We ran GGA-PBEsol on Al_Ni (14-fold site) in hexagonal GeNi2 (space group P6_3/mmc) (4.17% Al substitution) and found that its density of states within about 0.4 eV of the Fermi level is 0.535 states/eV per atom. When a monoclinic BiO4V(100) slab (space group C2) (9.5 Å thick layer) is calculated with r²SCAN, the mean distance to the nearest neighbour is 1.773 Å, the distance between the film's outermost nuclei is 8.446 Å and the shortest distance between two atoms is 1.624 Å. We ran TM on a monoclinic AgCl6InK(100) slab (space group C2) (13.8 Å thick layer) and found that its ionization energy is 6.49 eV. When a neutral P-on-As antisite in CaNi4AsP2 (space group P4/mmm) (32-atom cell, from the pure elements) is calculated with vdW-DF3-opt1 (remark: doubtful: it includes the strain energy of another functional's geometry), the formation energy is -0.86 eV. We ran DFT-LDA on the (100) surface of Mg2ZrRh (space group I4/mmm) (10.7 Å film) and found that its density of states within about 0.2 eV of the Fermi level is 0.746 states/eV per atom. We ran HSE on neutral Va_Cd (next to 4 Se) in orthorhombic Cd4Se3Te (space group Amm2) (pure-element reservoirs, 32-atom supercell) (remark: doubtful: it includes the strain energy of another functional's geometry) and found that its formation energy is 4.24 eV. When tetragonal CdSb2Si (space group I-42d) is calculated with SevenNet-l3i5 (machine-learned potential), the volume is 31.4 Å³/atom. We ran HSE on neutral Ga_Zr in trigonal Ga5RhZr3 (space group P31m) (pure-element reservoirs, 27-atom supercell) (remark: doubtful: it includes the strain energy of another functional's geometry) and found that its formation energy is 2.20 eV. We ran r2SCAN+rVV10 on the (110) surface of Cu5Al4 (space group I4/mmm) (16.7 Å film) and found that its work function is 4.55 eV. When orthorhombic Co2Cu3PdRu (space group Fmm2) is calculated with MACE-MPA-0 (machine-learned potential), the volume is 12.5 Å³/atom. When tetragonal As2BaFeMn (space group I-4m2) is calculated with r²SCAN, the largest spin moment on one atom is 3.886 μB. We ran BEEF-vdW on a neutral W vacancy (5-fold site) in W2CrTeO12 (space group P1) (32-atom cell, from the pure elements) (remark: doubtful: it includes the strain energy of another functional's geometry) and found that its formation energy is 16.07 eV. We ran r2SCAN+rVV10 on a two-dimensional crystal of orthorhombic MoTe4W (space group Cmm2) (2 layers thick) and found that its ionization energy is 4.98 eV. When Mo_Pt in L12 Ni3Pt (substituted fraction x = 1/8) is calculated with GGA-PBEsol, the density of states within about 0.4 eV of the Fermi level is 1.582 states/eV per atom, the spin polarisation near the Fermi level is -31.15 %, the net spin moment of the cell is 11.33 μB and the largest spin moment on one atom is 0.503 μB. In experiments on NiO6Ta2 (P42/mnm), the ordered moment is 1.6 μB (for Ni, 1.5 K, neutron powder diffraction). When trirutile NiO6Ta2 is calculated with RS-DDH, the calculated widest gap near the Fermi level is 4.120 eV, the calculated gap between filled and empty levels is 4.120 eV and the largest spin moment on one atom is 1.732 μB. We ran GGA-PBEsol on a neutral Te interstitial in U2O2Te (space group I4/mmm) (25-atom cell, from the pure elements) and found that its formation energy is 1.08 eV.